formula & symmetry & case & functional & result & experiment \\
\hline
Gd2Fe5Si8 & P-3m1, no. 164 & - & PBE+U & a-axis lattice constant 3.877 angstrom; cell parameter along the c axis 16.45 angstrom & - \\
Mo4GaTe8 & F-43m, no. 216 & - & DFT (PBE) & a-axis lattice constant 10.98 angstrom; ρ_calc 7.399 g/cm3; avg. NN distance rNN 2.647 angstrom; shortest Mo–neighbor distance in the first coordination shell 2.649 angstrom; maximum first-shell bond length around molybdenum 3.055 angstrom & - \\
Gd12Co6Pb & Im-3, no. 204 & - & PBE+U & a-axis lattice constant 9.837 angstrom & - \\
GaAl3As4 & Amm2, no. 38 & under uniaxial strain of +3% in the [100] direction & DFT (PBEsol) & a-axis lattice constant 4.134 angstrom; b-axis lattice constant 8.018 angstrom; cell parameter along the c axis 11.16 angstrom; ρ_calc 4.043 g/cm3; avg. NN distance rNN 2.457 angstrom; shortest Ga–neighbor distance in the first coordination shell 2.459 angstrom & - \\
Bi2O2Se & I4/mmm, no. 139 & - & DFT (PBEsol) & a-axis lattice constant 3.874 angstrom; cell parameter along the c axis 12.15 angstrom; ρ_calc 9.635 g/cm3; avg. NN distance rNN 2.504 angstrom; shortest Bi–neighbor distance in the first coordination shell 2.315 angstrom; maximum first-shell bond length around bismuth 2.315 angstrom & a = 3.88, c = 12.16 Å (tetragonal layered) \\
LuDyFe4 & F-43m, no. 216 & - & DFT (PBEsol) & a-axis lattice constant 7.030 angstrom; ρ_calc 10.72 g/cm3; avg. NN distance rNN 2.628 angstrom & - \\
ZrTi3NbN5 & I4mm, no. 107 & (001) in-plane biaxial strain of +1.2% & DFT (r2SCAN) & a-axis lattice constant 3.123 angstrom; cell parameter along the c axis 21.69 angstrom; ρ_calc 6.244 g/cm3; avg. NN distance rNN 2.118 angstrom; shortest Zr–neighbor distance in the first coordination shell 2.206 angstrom; maximum first-shell bond length around zirconium 2.235 angstrom & - \\
InAlS3 & R3c, no. 161 & (0001) in-plane biaxial strain of -1% & DFT (PBEsol) & a-axis lattice constant 6.239 angstrom; cell parameter along the c axis 16.93 angstrom; ρ_calc 4.154 g/cm3; avg. NN distance rNN 2.409 angstrom; shortest S–neighbor distance in the first coordination shell 2.383 angstrom; maximum first-shell bond length around sulfur 2.676 angstrom & - \\
HfTaN2 & Amm2, no. 38 & under uniaxial strain of +3% in the [001] direction & DFT (PBEsol) & a-axis lattice constant 5.442 angstrom; b-axis lattice constant 9.024 angstrom; cell parameter along the c axis 5.404 angstrom; ρ_calc 14.55 g/cm3; avg. NN distance rNN 2.206 angstrom; shortest Hf–neighbor distance in the first coordination shell 2.216 angstrom & - \\
PtCu4Al2 & R3m & +1.6% uniaxial strain along [0001] & DFT (PBEsol) & a-axis lattice constant 2.692 angstrom; cell parameter along the c axis 44.35 angstrom; ρ_calc 9.005 g/cm3; avg. NN distance rNN 2.557 angstrom; shortest Pt–neighbor distance in the first coordination shell 2.654 angstrom; maximum first-shell bond length around platinum 2.692 angstrom & - \\
Ga2NAs & P3m1 & -2.4% biaxial strain in the (0001) plane & DFT (r2SCAN) & a-axis lattice constant 3.514 angstrom; cell parameter along the c axis 12.05 angstrom; ρ_calc 5.886 g/cm3; avg. NN distance rNN 2.105 angstrom; shortest As–neighbor distance in the first coordination shell 2.308 angstrom; maximum first-shell bond length around arsenic 2.463 angstrom & - \\
Sr2TiNbO6 & P4/mmm, no. 123 & (110) in-plane biaxial strain of +1.2% & DFT (PBEsol) & a-axis lattice constant 5.609 angstrom; cell parameter along the c axis 4.018 angstrom; ρ_calc 5.412 g/cm3; avg. NN distance rNN 2.146 angstrom; shortest Ti–neighbor distance in the first coordination shell 1.955 angstrom; maximum first-shell bond length around titanium 2.009 angstrom & - \\
rutile TaO2 & P4_2/mnm, no. 136 & (001) in-plane biaxial strain of +1% & DFT (r2SCAN) & a-axis lattice constant 5.024 angstrom; cell parameter along the c axis 2.831 angstrom; ρ_calc 9.899 g/cm3; avg. NN distance rNN 2.017 angstrom; shortest O–neighbor distance in the first coordination shell 2.017 angstrom; maximum first-shell bond length around oxygen 2.088 angstrom & unstrained TaO2 (tetragonal, P42/mnm): density 10 g/cm³ (298 K); unstrained TaO2 (δ, tP6, P42/mnm): a = 4.71 Å \\
BaCaTi2O6 & P4mm, no. 99 & (001) in-plane biaxial strain of -1% & DFT (PBE) & a-axis lattice constant 5.477 angstrom; cell parameter along the c axis 4.435 angstrom; ρ_calc 4.607 g/cm3; avg. NN distance rNN 2.011 angstrom; shortest Ca–neighbor distance in the first coordination shell 2.358 angstrom; maximum first-shell bond length around calcium 2.358 angstrom & - \\
Fe4Zr4Ge7 & Fmmm, no. 69 & - & DFT (PBE) & a-axis lattice constant 5.173 angstrom; b-axis lattice constant 19.02 angstrom; cell parameter along the c axis 19.02 angstrom & - \\
CuO & P4_2/mmc, no. 131 & (001) in-plane biaxial strain of -0.8% & DFT (r2SCAN) & a-axis lattice constant 2.875 angstrom; cell parameter along the c axis 5.166 angstrom; ρ_calc 6.185 g/cm3; avg. NN distance rNN 1.933 angstrom; shortest O–neighbor distance in the first coordination shell 1.933 angstrom; maximum first-shell bond length around oxygen 1.933 angstrom & unstrained CuO (monoclinic, C2/c): density 6.45 g/cm³ (293 K) \\
CdSnO2 & P4/nmm, no. 129 & - & r2SCAN+rVV10 & a-axis lattice constant 4.009 angstrom; cell parameter along the c axis 7.894 angstrom; ρ_calc 6.886 g/cm3; avg. NN distance rNN 2.225 angstrom & - \\
In3AlN4 & R3m, no. 160 & - & DFT (PBEsol) & a-axis lattice constant 3.415 angstrom; cell parameter along the c axis 33.77 angstrom; ρ_calc 6.244 g/cm3; avg. NN distance rNN 2.051 angstrom & - \\
CdSc2Te4 & I-4 & -3% uniaxial strain along [001] & DFT (r2SCAN) & a-axis lattice constant 6.482 angstrom; cell parameter along the c axis 12.38 angstrom; ρ_calc 4.549 g/cm3; avg. NN distance rNN 2.805 angstrom; shortest Cd–neighbor distance in the first coordination shell 2.856 angstrom; maximum first-shell bond length around cadmium 2.856 angstrom & - \\
Ti3TaSi8 & Cm, no. 8 & under uniaxial strain of +2.4% in the [010] direction & DFT (PBEsol) & a-axis lattice constant 6.979 angstrom; b-axis lattice constant 7.327 angstrom; cell parameter along the c axis 6.905 angstrom; ρ_calc 5.339 g/cm3; avg. NN distance rNN 2.508 angstrom; shortest Ta–neighbor distance in the first coordination shell 2.608 angstrom & - \\
TaMoSe2Te2 & P3m1 & +1.2% biaxial strain in the (0001) plane & rev-vdW-DF2 & a-axis lattice constant 3.531 angstrom; cell parameter along the c axis 13.44 angstrom; ρ_calc 7.893 g/cm3; avg. NN distance rNN 2.650 angstrom; shortest Te–neighbor distance in the first coordination shell 2.742 angstrom; maximum first-shell bond length around tellurium 2.801 angstrom & - \\
InSc2AlN4 & I-4m2, no. 119 & - & DFT (r2SCAN) & a-axis lattice constant 4.499 angstrom; cell parameter along the c axis 8.778 angstrom; ρ_calc 5.378 g/cm3; avg. NN distance rNN 2.136 angstrom & - \\
Au5As & R32, no. 155 & - & DFT (PBEsol) & a-axis lattice constant 5.072 angstrom; cell parameter along the c axis 14.13 angstrom; ρ_calc 16.77 g/cm3; avg. NN distance rNN 2.894 angstrom & - \\
CuAl5 & Pmmn, no. 59 & under 1.5 GPa & DFT (PBEsol) & a-axis lattice constant 2.839 angstrom; b-axis lattice constant 13.81 angstrom; cell parameter along the c axis 4.625 angstrom; ρ_calc 3.634 g/cm3; avg. NN distance rNN 2.666 angstrom & - \\